First-principles data

With GGA-PBE, we obtain for ErFeSi (Pnma, orthorhombic) a V/N of 16.3 Å^3/atom.
Calculations on rock-salt LaBi with GGA-PBEsol yield a V/N of 35.2 Å^3/atom.
Calculations on Ge2OS (P-4m2, tetragonal) with rev-vdW-DF2 yield a V/N of 18.1 Å^3/atom.
With GGA-PBEsol, we obtain for Ga2BP3 (Imm2) (-1.5% biaxial strain in the (001) plane) a V/N of 16.5 Å^3/atom.
With r²SCAN, we obtain for InGaMgO4 (R3m, rhombohedral) a V/N of 11.6 Å^3/atom.
Calculations on CsCrP2Se7 (C2, monoclinic) (at p = 2 GPa) with GGA-PBE yield a V/N of 27.7 Å^3/atom.
With GGA-PBE, we obtain for SnGeSb2Te5 (Cm, monoclinic) (+2% axial strain in the [001] direction) a V/N of 33.8 Å^3/atom.
Calculations on K3Cu3As2 (R-3m) (-1.5% biaxial strain in the (0001) plane) with SevenNet-0 (machine-learned potential) yield a V/N of 24.8 Å^3/atom.
Measurements on CaCO3 (R-3c) find a volume of 12.27 Å³/atom (diffraction). With PET-OMat-S (machine-learned potential), we obtain for calcite CaCO3 a V/N of 12.7 Å^3/atom.
With GGA-PBE, we obtain for ordered MgS0.25Se0.25Te0.5 (Imm2, orthorhombic) a V/N of 23.2 Å^3/atom.
As measured, unstrained SiC (R3m) has a volume of 10.36 Å³/atom (diffraction). Calculations on SiC (P3m1, trigonal) (+1.5% isotropic strain within the (10-10) plane) with GGA-PBE yield a V/N of 10.8 Å^3/atom.
Measurements on InN (P63mc) find a volume of 15.39 Å³/atom (diffraction). Calculations on InN (P6_3/mmc, hexagonal) with PET-OMAD-S (machine-learned potential) yield a V/N of 13.0 Å^3/atom.
Calculations on CdSnMgO3 (Pmm2, orthorhombic) with r²SCAN yield a V/N of 17.3 Å^3/atom.
With GGA-PBEsol, we obtain for ordered In0.5Ga0.5P (Cm, monoclinic) a V/N of 22.6 Å^3/atom.
Experimentally, unstrained TiH2 (Fm-3m) has a volume of 7.42 Å³/atom (diffraction). Calculations on fluorite-type TiH2 (-2.4% axial strain in the [111] direction) with PET-MAD-S 1.6 (machine-learned potential) yield a V/N of 7.2 Å^3/atom.
Calculations on 2H Cu3Al martensite with GGA-PBE yield a V/N of 12.5 Å^3/atom.